{"compound": "BaCu2O2", "space_group": "I41/amd, tetragonal", "system": "lattice fixed to that of SrCu2O2", "method": "optB88-vdW", "harmonic mean of the directional hole effective masses [m0]": 0.690}
{"compound": "Nb2AlGa", "space_group": "F222", "method": "LDA", "electronic DOS in a window of about ±0.4 eV centered on the Fermi energy [states/eV per atom]": 0.368}
{"compound": "Pt2ZnSn4", "space_group": "R-3m", "method": "PET-OMAD-S (machine-learned potential)", "K0 [GPa]": 91}
{"compound": "MoPd5Te", "space_group": "P4/mmm", "system": "on the lattice of CrPd5Te", "method": "TM", "electronic DOS in a window of about ±0.4 eV centered on the Fermi energy [states/eV per atom]": 1.049}
{"compound": "FeCoNi2", "space_group": "Imm2, orthorhombic", "system": "lattice fixed to that of RuCoNi2", "method": "PBEsol", "magnetization M [μB per atom]": 1.4}
{"compound": "BaBiSe2F", "space_group": "P4/nmm, tetragonal", "system": "uniaxially strained by +1.5% along [110], zero transverse strain", "method": "HSE06", "electron effective mass m* [m0]": 0.16}
{"compound": "Cu2TiO4", "space_group": "Fd-3m, cubic", "method": "optB88-vdW", "remark": "doubtful: it includes the strain energy of another functional's geometry", "E_form [eV atom⁻¹]": -1.7}
{"compound": "CaIn2Sb", "space_group": "P4/mmm", "method": "r²SCAN+rVV10+SOC", "electronic DOS in a window of about ±0.2 eV centered on the Fermi energy [states/eV per atom]": 0.394}
{"compound": "Cu8Ru", "space_group": "I4/mmm, tetragonal", "method": "r2SCAN", "density ρ [g/cm³]": 9.563, "mean distance to the closest neighbouring atom [angstrom]": 2.520, "lattice parameter a [angstrom]": 7.644, "c lattice constant [angstrom]": 3.622, "average of the 12 shortest interatomic distances from the Ru site [angstrom]": 2.572}
{"compound": "ilmenite CdSnO3", "system": "[11-20] axis strained uniaxially by +1%", "method": "PET-OMAD-S+D3(BJ) (machine-learned potential)", "V/N [Å3/atom]": 13}
{"compound": "TiOBr", "space_group": "Pmmn", "method": "LDA", "V/N [Å3/atom]": 17, "experiment": "volume = 18.77 Å³/atom (diffraction)"}
{"compound": "ThSi2-type YSi2", "space_group": "I41/amd, tetragonal", "system": "+1% biaxial strain parallel to (110), zero out-of-plane strain", "method": "SevenNet-l3i5 (machine-learned potential)", "strain energy [meV per atom]": 2.279, "direction-averaged in-plane stress σip (positive for tension) [GPa]": 1.839}
{"compound": "CrSi", "space_group": "P213, cubic", "method": "RPA@r²SCAN", "E_form [eV atom⁻¹]": -0.2, "experiment": "formation enthalpy = -15 kcal/mol (298 K)"}
{"compound": "PbHg2S3", "space_group": "P3m1", "method": "HSE06", "theoretical band-gap energy [eV]": 1.3}
{"compound": "Cd3Zn2Te4Se", "space_group": "Cm", "system": "at 1.5 GPa", "method": "PBEsol", "theoretical band-gap energy [eV]": 0.7}
{"compound": "Zr2BiSb3", "space_group": "Fmm2", "method": "MACE-MPA-0 (machine-learned potential)", "E_form [eV atom⁻¹]": -0.5}